Computed values

Within VASP (PBEsol with hybrid band edges), CuGaSe2–CuInSe2 mixed crystal with 50% CuInSe2 and Zn impurities at a density of 10^15.7 cm⁻³ (growth conditions: 450 °C, anion share 1, copper share 1) is found to have a log10 of the free hole concentration p in cm⁻³ of 16.92, a base-10 logarithm of the compensating charge per cubic centimeter of 19.53 and a dopant supersaturation of -0.846 eV.
elpasolite Cs2NaLuCl6 [Fm-3m] was studied in r²SCAN+rVV10, where its ΔHf equals -2.52 eV atom⁻¹. Experiment gives it a formation enthalpy of -2390 kJ/mol, or -2.48 eV/atom (ideal cryolite (elpasolite), cubic, single crystal, 298 K, solution calorimetry with thermochemical cycle).
lithium-doped CuI (10^15.1 cm⁻³) codoped with cadmium (10^15 cm⁻³) and grown at T = 290 °C with anion share 1 was studied in VASP (PBEsol with hybrid band edges), where its log10 of the free hole concentration p in cm⁻³ equals 19.31, its acceptor energy level equals 0.150 eV, its base-10 logarithm of the compensating charge per cubic centimeter equals 17.29, its base-10 logarithm of the equilibrium solubility in cm⁻³ equals 21.35 and its dopant supersaturation equals -0.537 eV.
the InP-on-GaInAs2 stack (GaInAs2 strain +2%, cation-first sequence) was studied in GGA-PBEsol, where its abs(ε_barrier) equals 1.92 %.
The (111) surface of Pr2FeCoSi6 [Amm2] (no spin) was studied in r²SCAN, where its γ_surf equals 1.51 J m-2.
Within VASP (PBEsol with hybrid band edges), Si with 30% Ge, doped with 10^18.65 cm⁻³ Al, grown at 900 °C with 10^−1.5 bar of hydrogen, annealed at 725 °C is found to have a log10 of the free hole concentration p in cm⁻³ of 18.65, a base-10 logarithm of the compensating charge per cubic centimeter of 12.13, a base-10 logarithm of the equilibrium solubility in cm⁻³ of 19.48 and a dopant supersaturation of -0.317 eV.
The (010) surface plane of YPdAl2 [Cmcm] was studied in RPBE, where its RPBE E_ads(N2, molecular) equals -0.91 eV.
K4AgBr5 [R-3m] was studied in r²SCAN+rVV10, where its net magnetization equals 0.00 μB per atom.
Si: silicon with 3 As added and 2 Si removed, in charge state +2, structure dc3a35 was studied in our DFT code (PBEsol), where its relative energy (starting structure = 0) equals -0.19 eV.
Within GGA-PBE, H2N–Si(NH)–O–Si–F dimers at +0.5% strain is found to have a strain and steric energy penalty of 0.52 eV per dimer and an ionization potential of 4.37 eV.
Within r²SCAN, ReMn3Sb2 [P-4m2] is found to have a net magnetization of 0.75 μB per atom.
The (010) surface of Ca3La8N9H2 [C2/m] was studied in r²SCAN+rVV10, where its γ_surf equals 0.81 J m-2.
Within VASP (PBE, half hole), H3CO–Si(O)–O–Si–CCH dimers at +1% strain is found to have an O 1s CLS of 0.12 eV and a Si(2p) core-electron binding energy shift at the right atom of 1.34 eV.
BaAl2O(BO3)2 [R32] was studied in HSE, where its calculated minimum vertical gap between the valence and conduction bands equals 6.45 eV. As measured, it has an optical gap of 6.19 eV.
Within GGA-PBE, Cs4Au7Sn2 [R-3m] is found to have a ΔHf of -0.38 eV atom⁻¹.
KNaGdNbO5 [P4/nmm] was studied in r²SCAN, where its atomic volume equals 14.6 Å^3/atom.
Within r²SCAN, the (11-1) surface plane of Ta3Ru2CuSn3 [Cc] (remark: may be polar) is found to have a γ_surf of 1.86 J m-2.
Ba3NPo [Pm-3m] was studied in r²SCAN+rVV10, from the elastic constants, where its polycrystalline longitudinal sound velocity equals 3.24 km s⁻¹, its vt (polycrystal) equals 1.88 km s⁻¹ and its θD from the elastic constants Cij equals 192 K.
Within our DFT code (PBE, 216 sites), NV⁻ in strained 3C-SiC (back-site C, ε = (−1.1, −2, −2)%) is found to have an axial ZFS parameter of 1117 MHz, a rhombic zero-field splitting parameter E of 225 MHz, a contact hyperfine parameter a for ¹³C on site C1 of 55.3 MHz and a ¹³C hyperfine dipole–dipole term b at the C1 position of 28.4 MHz.
Within r²SCAN, MgMnAu5Zn3 [P6_3mc] (remark: the magnetic order is undecided) is found to have a net magnetization of 0.43 μB per atom.
The (0001) surface plane of BaThIr7 [R-3m] (alternative termination) was studied in GGA-PBE, where its γ_surf equals 0.78 J m-2.
Pd6Tl2B [I4/mmm] (nonmagnetic calculation) was studied in r²SCAN, where its ΔHf equals -0.24 eV atom⁻¹.
Within a learned potential, on slabs that it relaxed and DFT didn't, zinc oxide (ZnO) [P4_2/mnm] is found to have a ⟨γ⟩_Wulff (MLIP-relaxed slabs, not DFT-relaxed) of 1.05 J m-2, a percentage area of the dominant form in the equilibrium habit, from slabs optimised with a machine-learned interatomic potential and not DFT of 57 %, a flatness of the equilibrium crystal shape from slabs relaxed with a machine-learning potential rather than DFT of 1, an equilibrium morphology elongation (slabs optimised with an ML potential, not with DFT) of 1.52 and a sphericity of the equilibrium crystal shape from slabs relaxed with a machine-learning potential rather than DFT of 0.87.
Within r²SCAN+rVV10, CsAcTe2 [R-3m] is found to have an atomic volume of 45.7 Å^3/atom.
InP: the InP(110) surface with 2 O, 1 Si and 2 H added, structure e77960 was studied in our DFT code (PBEsol), where its relative energy (starting structure = 0) equals -3.46 eV.
Within r²SCAN, beryllium silicate (Be2SiO4) [I-42d] is found to have a density of 3.22 g/cm³, a ΔE vs. competing phases of 75 meV atom⁻¹ and an E_coh per atom of 6.31 eV atom⁻¹. Measurements on Be2SiO4 (phenakite, R-3) find a density of 3 g/cm³ (natural, approximate).
Within r²SCAN, the (001) surface of Mg3Pt4Zn [P4/mmm] is found to have a γ_surf of 1.65 J m-2.
barium metavanadate (BaV2O6) [P-31m] (gap: HSE06) was studied in the Bethe-Salpeter equation (on r²SCAN's bands, from HSE06's gap), where its first bright exciton energy (based on the HSE06 gap) equals 2.58 eV.
The (210) surface plane of cubic perovskite cesium lead fluoride was studied in r²SCAN, where its γ_surf equals 0.14 J m-2.
Within r²SCAN+rVV10, LiLaTe2 [R-3m] is found to have a ΔHf of -1.59 eV atom⁻¹.
Within r²SCAN+D4, boron nitride (BN) [P-6m2] is found to have a density of 2.32 g/cm³ and a ΔE vs. competing phases of -1248 meV atom⁻¹. In experiments on BN (phase not stated), the density is 2.25 g/cm³ (300 K).
La2Pt2In [P4/mbm] was studied in r²SCAN, where its atomic volume equals 24.8 Å^3/atom.